Simulation summary

* AsGa₅PSb₃ (R3m, rhombohedral), on the lattice of In5PAsSb3: r2SCAN (remark: without LO-TO splitting) top optical phonon 272 cm⁻¹
* AuGa₃Sr₂ (P6̄m2, hexagonal): SevenNet-0 (machine-learned potential) energy of formation -0.57 eV per atom
* InMg₃ (P6₃/mmc, hexagonal): r²SCAN-L density of states within about 0.2 eV of the Fermi level 0.416 states/eV per atom
* Al₅AsP₂Sb₂ (R3m, rhombohedral): r²SCANh computed smallest direct gap 1.420 eV
* MgO₆SiY₂ (R3̄, rhombohedral): LDA bulk modulus 190 GPa
* L12 Fe₃Ga, +4.5% shear strain between [001] and [110]: r2SCAN net moment 1.82 μB per atom
* CoGe₂Ir (Pmn2₁, orthorhombic): r2SCAN energy of formation -0.18 eV per atom
* Ge₇Mo₂SiW₂ (I4mm, tetragonal): PET-OMat-S (machine-learned potential) bulk modulus 162 GPa
* InFeB2O6 (R-3), +2% uniaxial strain along [11-20], other dimensions held: r²SCAN+rVV10 (remark: not the ground state) largest spin moment on one atom 4.134 μB
* Cu2ZnSiS4 (Pmn21), -1.5% biaxial strain in the (001) plane: DD-RSH-CAM computed band gap 3.39 eV [measured: unstrained Cu2ZnSiS4 (orthorhombic wurtz-stannite, Pmn21): optical gap = 3.25 eV (optical band edge)]
* CaYPd4Zn2 (P-6m2): PBEsol density of states within about 0.2 eV of the Fermi level 0.405 states/eV per atom, shear modulus (Hill average) 35.97 GPa, Young's modulus (Hill average) 95.13 GPa, elastic constant C11 157.8 GPa, elastic constant C12 84.05 GPa, elastic constant C13 57.61 GPa
* NiAs-type MgTe (P63/mmc), +4.5% shear strain between [1-100] and [11-20]: r2SCAN (remark: without LO-TO splitting) top optical phonon 309 cm⁻¹
* AgCo₂Zr₂ (Immm, orthorhombic): PBEsol volume 16.0 Å³ per atom
* Sc₂Si₂Zn (P4/mbm, tetragonal): MACE-MPA-0 (machine-learned potential) volume 17.3 Å³ per atom
* Pb₃Se₂Sn₃Te₄ (C2/m, monoclinic), +3% biaxial strain in the (010) plane: mBJ computed smallest direct gap 0.602 eV
* delafossite CuAlO2 (R-3m): PET-MAD-S 1.6 (machine-learned potential) mean lattice thermal conductivity at 300 K 61.30 W/(m K), lattice thermal conductivity across the c axis at 300 K 51.17 W/(m K), lattice thermal conductivity along the c axis at 300 K 81.54 W/(m K), mean lattice thermal conductivity at 300 K with a single isotope of each element 62.30 W/(m K) [measured: thermal conductivity = 3.5 W/(m K) (delafossite, 298 K), thermal conductivity = 3.5 W/(m K) (delafossite, 298 K, bulk material)]
* Pb2HfTiO6 (Imm2), at 8 GPa: HSE06 lowest optical phonon at the zone centre (negative if imaginary) 41.21 cm⁻¹
* Mg2V2O7 (P-1), +0.8% uniaxial strain along [100]: r2SCAN (remark: without LO-TO splitting) top optical phonon 1037 cm⁻¹
* BrClLi₂ (P4̄m2, tetragonal), at 2 GPa: PBEsol (remark: without LO-TO splitting) top optical phonon 411 cm⁻¹
* AlInPSb (P222₁, orthorhombic): PBEsol (remark: doubtful: the gap is so narrow that the bands may be inverted) mean electron mass 0.07 electron masses
* FrScSe2 (P63/mmc): PET-MAD-S 1.6 (machine-learned potential) shear modulus (Hill average) 22.59 GPa, Young's modulus (Hill average) 56.95 GPa, elastic constant C11 71.47 GPa, elastic constant C12 22.89 GPa, elastic constant C13 20.53 GPa, elastic constant C33 86.39 GPa
* RhSn₂ (I4/mcm, tetragonal), +2% biaxial strain in the (001) plane: WC density of states within about 0.2 eV of the Fermi level 0.406 states/eV per atom
* AsPd₅Zn (P4/mmm, tetragonal), on the lattice of MgPd5As: r2SCAN mean distance to the nearest neighbour 2.589 Å, mean distance from the Zn site to its 12 nearest neighbours 2.796 Å
* wurtzite CdS (P63mc): vdW-DF-cx (remark: without LO-TO splitting) top optical phonon 295 cm⁻¹ [measured: CdS (F-43m): highest zone-centre phonon = 246 cm⁻¹ (film, 4.1 nm, 100 K, in situ resonant Raman)]